DFT results

- CsNa2Ba2H5I2 (space group I4/mmm): HSE06 theoretical E_gap 4.13 eV
- CrVN2 (space group P-6m2): r²SCAN enthalpy of formation -0.92 eV per atom
- cubic PdSn2 intermetallic (space group Pa-3, cubic): r²SCAN theoretical density 8.12 g/cm³, decomposition energy ΔE_d (compound minus competing phases) 130 meV per atom, energy of cohesion 3.75 eV per atom, electronic density of states at the Fermi level N(E_F) 0.52 per eV per atom
- hexagonal Pr4Ru3Rh12Hg9B8 (space group P-62m, hexagonal): a learned potential, on slabs that it relaxed and DFT didn't Wulff-averaged surface energy from slabs optimized by a machine learning interatomic potential without DFT relaxation 1.25 J/m², area fraction of the dominant facet family in the Wulff shape (MLIP-relaxed slabs, no DFT relaxation) 49 %, equilibrium morphology flatness from MLFF-optimised slabs without DFT re-optimisation 2.02, equilibrium morphology elongation (slabs optimised with an ML potential, not with DFT) 1, equilibrium morphology sphericity (slabs optimised by ML potential, not by DFT) 0.83
- B2 HfOs (100) surface: r²SCAN surface energy σ 3.02 J/m²
- rhombohedral KSbTe2 (space group R-3m, rhombohedral): r²SCAN modulus of rigidity (G) 17 GPa, Young's modulus (Y) 43 GPa
- orthorhombic calcium yttrium hafnium selenide (CaY2HfSe6) (space group Pmn21, orthorhombic): r²SCAN+rVV10 volume per atom 23.6 Å3/atom
- orthorhombic Na2PoO4 (space group Pbcn, orthorhombic), Cu in an interstitial position: r²SCAN binding energy of an extra copper atom to the host lattice 0.93 eV, volume change on inserting one Cu atom 2.0 Å3, total magnetic moment of the cell with one extra Cu atom relative to the pristine cell 1 μ_B
- triclinic BaPbAl4O2(BO3)4 (space group P-1, triclinic): r²SCAN decomposition energy ΔE_d (compound minus competing phases) 65 meV per atom
- monoclinic NaRhP2O7 (space group P21/c, monoclinic): HSE06 theoretical minimum direct band gap 3.66 eV
- Y5Ni8Rh4 (space group I-4m2): PBEsol bulk modulus K 140 GPa
- monoclinic Hf5NbSi10As2 (space group P21/m, monoclinic): r²SCAN enthalpy of formation -0.61 eV per atom
- monoclinic cesium copper aluminum chloride (Cs2CuAlCl6) (space group C2/c, monoclinic): HSE06 volume per atom 36.1 Å3/atom
- orthorhombic chromium zirconium nitride (Cr2ZrN4) (space group Pbcn, orthorhombic): r²SCAN theoretical density 6.07 g/cm³, decomposition energy ΔE_d (compound minus competing phases) 184 meV per atom, energy of cohesion 5.46 eV per atom
- ThSi3N (space group P-3m1): r²SCAN enthalpy of formation -0.77 eV per atom
- tetragonal ZnAl6As4Se4 (space group I-4m2, tetragonal): r²SCAN+rVV10 theoretical minimum direct band gap 1.94 eV
- triclinic Ag2ZnBe3Al2Te8 (space group P1, triclinic): a search for surface states (r²SCAN+rVV10) (remark: may differ on a face or cut of like energy) theoretical energy range of the band gap covered by surface states 0.00 eV, theoretical energy by which filled surface states extend into the bandgap 0.00 eV, theoretical intrusion of empty surface bands into the bulk gap 0.00 eV
- TcBe3 (space group P63/mmc), (0001) surface: r²SCAN WF 4.99 eV
- cubic lithium hafnium sulfide (LiHf2S4) (space group Fd-3m, cubic), (311)-oriented surface: r²SCAN+rVV10 surface energy σ 0.91 J/m²
- InHf2GeTe2 (space group P63/mmc): r²SCAN modulus of rigidity (G) 32 GPa, Young's modulus (Y) 79 GPa
- rhombohedral Pb21RhV6O28(PO4)7 (space group R3, rhombohedral): r²SCAN+rVV10 net spin moment 0.00 Bohr magnetons per atom
- tetragonal Ce4AlSi3O16 (space group P-4m2, tetragonal): r²SCAN theoretical E_gap 0.00 eV
- triclinic strontium niobium bromide (SrNb3Br9) (space group P-1, triclinic): DD-r²SCANH with spin-orbit coupling theoretical E_gap 2.02 eV
- Ca2Ta2O7 (space group P21): r²SCAN volume per atom 12.8 Å3/atom; vs measured: Ca2Ta2O7 (Fd-3m): volume = 12.67 Å³/atom (diffraction)